crystal; symmetry; system; theory; remark; computed band gap [eV]; experimental value
orthorhombic LiNbN₂; Pnma, orthorhombic; -; HSE06 hybrid DFT; -; 1.92; -
rhombohedral LiRhTe₂; R3̄m, rhombohedral; -; r2SCAN meta-GGA; without spin-orbit coupling; 0.26; -
orthorhombic Zn₃WN₄; Pbca, orthorhombic; -; HSE06 hybrid DFT; -; 3.66; Zn3WN4 (Pmn21): band gap 4.0 eV (powder, diffuse reflectance)
tetragonal SrHfN₂; P4/nmm, tetragonal; -; HSE06 hybrid DFT; -; 2.59; -
monoclinic ScGa₃O₆; P2₁/m, monoclinic; -; HSE06 hybrid DFT; -; 4.66; -
Al13AsP10S3; P3; -; DD-r2SCANH with spin-orbit coupling; -; 3.17; -
tetragonal Ca₂Y₄O₄TeF₆; I4/mmm, tetragonal; -; r2SCAN meta-GGA; -; 1.46; -
orthorhombic AcSCl; Pnma, orthorhombic; -; HSE06 hybrid DFT; -; 4.10; -
rhombohedral ordered GeSe₀.₇₅S₀.₂₅; R3̄m, rhombohedral; start: r²SCAN; GW (G0W0@r2SCAN); -; 0.45; GeSe0.75S0.25 (alloy, Pnma): band gap 1.27 eV (nanostructure, diffuse reflectance)
cubic Ca₈Pt; Fm3̄m, cubic; -; r2SCAN meta-GGA; -; 0.00; -
orthorhombic CuHgI₃; C222₁, orthorhombic; -; HSE06 hybrid DFT; -; 1.81; -
monoclinic SrZr₄N₆; P2/m, monoclinic; -; r2SCANh; -; 2.23; -
orthorhombic TlCuThSeS₂; Cmcm, orthorhombic; -; r2SCAN meta-GGA; -; 2.24; -
trigonal In₂GaTe₃; P3̄m1, trigonal; -; HSE06 hybrid DFT; -; 0.85; -
Mg5Ga2Se8; P2; -; HSE06 hybrid DFT; -; 2.57; -
triclinic TiV₉O₂₅; P1̄, triclinic; -; HSE06 hybrid DFT; -; 1.93; -
triclinic FeGa₇(BAs₄O₁₆)(AsO₄)₅; P1, triclinic; -; r2SCAN+U; -; 3.43; -
tetragonal RbSrBi; P4/nmm, tetragonal; -; G0W0 with spin-orbit coupling; -; 1.41; -
orthorhombic Zn₂(NH₂)F₃; Pmn2₁, orthorhombic; -; r2SCAN meta-GGA; -; 3.75; -
orthorhombic MgSnS₂; Pnma, orthorhombic; -; r2SCAN meta-GGA; -; 2.39; -
orthorhombic Zn₂BeS₃; Cmc2₁, orthorhombic; -; HSE06 hybrid DFT; -; 4.34; -
trigonal HgPt₄Te₃; P3̄m1, trigonal; -; r2SCAN meta-GGA; -; 0.00; -
monoclinic CaLaAlTiO₆; Pc, monoclinic; -; HSE06 hybrid DFT; -; 4.79; -
LaTh2ON3; Pnma; -; HSE06 hybrid DFT; -; 1.87; -